We ran r2SCAN+D3(BJ) on the (10$\bar{1}$0) surface of trigonal Ca$_{2}$NH in P$\bar{3}$m1 (15.0 Å thin film) and found that its E$_{vac}$ − E$_{CBM}$ is 1.26 eV.
When the (110) surface of halite (NaCl) (21.8 Å thin film) is calculated with HSEsol, the E$_{vac}$ − E$_{CBM}$ is 1.57 eV. When NaCl (Fm-3m) is measured, the electron affinity is 0.8 eV (published photoelectric threshold minus luminescence-excitation gap).
We ran PBEsol on the (110) surface of tetragonal ordered Al$_{0.5}$In$_{0.5}$N in P4/mmm (4.4 Å thin film) and found that its E$_{vac}$ − E$_{CBM}$ is 3.65 eV.
When the (10$\bar{1}$0) surface of trigonal Zn$_{3}$Cd$_{3}$TeS$_{2}$Se$_{3}$ in P31m (18.9 Å thin film) is calculated with PBE, the E$_{vac}$ − E$_{CBM}$ is 4.33 eV.
We ran LDA on the (001) surface of orthorhombic BiCdS$_{2}$Cl in Pnma (12.5 Å thin film) and found that its E$_{vac}$ − E$_{CBM}$ is 4.41 eV.
We ran PBEsol on the (010) surface of MgCd3S2Se2 in Cm (10.5 Å film) and found that its E$_{vac}$ − E$_{CBM}$ is 4.23 eV.
When the (110) surface of chalcopyrite InCuTe$_{2}$ (8.7 Å thin film) is calculated with LDA, the E$_{vac}$ − E$_{CBM}$ is 4.04 eV.
When an isolated sheet of monoclinic ordered MoTe$_{1.5}$S$_{0.5}$ in Cm (number of layers: 2) is calculated with LDA (remark: doubtful), the E$_{vac}$ − E$_{CBM}$ is 3.98 eV.
We ran HSE06 on an isolated sheet of GaSe (biaxially strained in-plane by +2%) and found that its E$_{vac}$ − E$_{CBM}$ is 3.59 eV.
When the (110) surface of orthorhombic ZnNa$_{2}$GeO$_{4}$ in C222$_{1}$ (10.9 Å thin film) is calculated with PBEsol, the E$_{vac}$ − E$_{CBM}$ is 2.82 eV.
When the (010) surface of Bi3Sb in Cm (9.1 Å film) is calculated with PBE, the E$_{vac}$ − E$_{CBM}$ is 4.16 eV.
We ran r2SCANh on the (110) surface of zinc-blende SiGe in F-43m (9.9 Å film, hydrogen-capped) and found that its E$_{vac}$ − E$_{CBM}$ is 3.13 eV.